First-principles data

Calculations on ordered W0.5Mo0.5N (P3m1) (+3% biaxial strain in the (10-10) plane) with DFT (LDA) yield an elastic strain energy of 31.82 meV atom⁻¹ and a half-trace of the in-plane stress tensor (compression negative) of 14.68 GPa.
Calculations on InB3P4 (P-43m) with GFN1-xTB (tight binding) yield a cell volume per atom of 15.6 Å³/atom.
With DFT (r2SCAN), we obtain for Sc2Ta2Al3 (P6/mmm) (-1% biaxial strain in the (0001) plane) a theoretical bandgap energy of 0.00 eV.
Calculations on VRuP6 (P-1) with DFT-PBE yield a largest local magnetic moment (spin contribution) of 1.250 μ_B.
Calculations on TiTaRu2 (P4/mmm) (+3% shear strain between [100] and [001]) with DFT-PBE yield a density of states within about 0.2 eV of the Fermi energy of 0.774 states/eV per atom, a Fermi-surface average of vF of 3.255 10⁵ m/s, an elastic strain energy of 3.764 meV atom⁻¹ and a shear component of the stress tensor of 2.646 GPa.
With DFT-PBE, we obtain for ordered Sr0.5Ca0.5HfO3 (I-42m) a formation enthalpy of -3.36 eV atom⁻¹.
With PBE+D3(BJ), we obtain for TaMoN2Br2 (P-6m2) a density of states within about 0.2 eV of the Fermi energy of 0.785 states/eV per atom.
With DFT-PBE, we obtain for NbW2Mo2 (Fmmm) (-1% uniaxial strain along [100]) a maximum first-shell bond length around tungsten of 3.258 Å and a mean lateral strain ε_lat of 0.277 %.
With DFT (r2SCAN), we obtain for Na2SiBrI5 (I4mm) (remark: without LO-TO splitting) a highest phonon wavenumber at q = 0 (without LO–TO splitting) of 336 cm-1.
Calculations on platinum dibismuthide (PtBi2) (P31m) (-3% biaxial strain in the (0001) plane, other dimensions held) with DFT (r2SCAN) yield a theoretical bandgap energy of 0.00 eV. When unstrained PtBi2 (trigonal layered, P31m) is measured, the band gap is 0 eV (metallic, no gap).
With DFT-PBEsol, we obtain for MnZn3 (Cmmm) (remark: not the ground state) a ρ of 7.814 g/cm^3, a mean nearest-neighbour (NN) spacing of 2.653 Å, a unit cell dimension a of 5.310 Å, a b of 7.427 Å, a unit cell dimension c of 2.706 Å and a mean bond length between the Zn site and its 12 nearest neighbours of 2.662 Å.
Calculations on ordered Hf0.5Zr0.5Si (P21/c) (-3% uniaxial strain along [001]) with PET-MAD-S 1.6 (machine-learned potential) yield an elastic strain energy of 10.75 meV atom⁻¹ and a σ (uniaxial, tension positive) of -6.783 GPa.
With DFT-PBE, we obtain for SrCa3Hg2Sn2 (P-4m2) (+1.5% uniaxial strain along [001]) a σ (uniaxial, tension positive) of 0.931 GPa.
Calculations on Re2O4Cl5 (P1) with r²SCAN+rVV10 (remark: doubtful) yield an average electron effective mass of 4.38 mₑ.
With PET-MAD-S 1.6 (machine-learned potential), we obtain for PdIn (Pm-3m) (+1% biaxial strain in the (001) plane) (remark: without LO-TO splitting) a highest phonon wavenumber at q = 0 (without LO–TO splitting) of 133 cm-1.
With DFT (LDA), we obtain for YIn2AlN4 (P2/m) (remark: doubtful) a mh* (harmonic average over directions) of 0.465 mₑ.
With DFT-PBEsol, we obtain for HgAlO2 (R-3m) (at 8 GPa) a relative volume change of -5.109 %.
Calculations on Cs2NaBiI6 (Fm-3m) (+1.5% biaxial strain in the (111) plane) with DFT (r2SCAN) yield a cell volume per atom of 48.0 Å³/atom.
With r²SCAN+D4, we obtain for wurtzite indium phosphide (P63mc) (+2% uniaxial strain along [0001]) an elastic strain energy of 3.815 meV atom⁻¹ and a σ (uniaxial, tension positive) of 2.399 GPa.
With PW91, we obtain for an atomically thin sheet of Ge2MoCrTe6 (+2% uniaxial strain in its plane, at right angles to a shortest lattice vector, other dimensions held) an electron affinity of 4.79 eV.
With DFT-PBEsol, we obtain for AuZn (R-3m) a ρ of 13.96 g/cm^3, a mean nearest-neighbour (NN) spacing of 2.728 Å, a unit cell dimension a of 2.889 Å, a unit cell dimension c of 12.96 Å and a mean bond length between the Au site and its 12 nearest neighbours of 2.809 Å.
With PET-MAD-S 1.6 (machine-learned potential), we obtain for In4AlBPAs5 (Cm) a cell volume per atom of 24.1 Å³/atom.
With DFT-PBEsol, we obtain for Nb4VC2N3 (Cm) (-2% biaxial strain in the (001) plane) a density of states within about 0.2 eV of the Fermi energy of 0.462 states/eV per atom, an elastic strain energy of 16.81 meV atom⁻¹ and a half-trace of the in-plane stress tensor (compression negative) of -13.27 GPa.
Calculations on Ag2Co2Ge2O7 (Ama2) with PBE+U yield a cell volume per atom of 14.2 Å³/atom.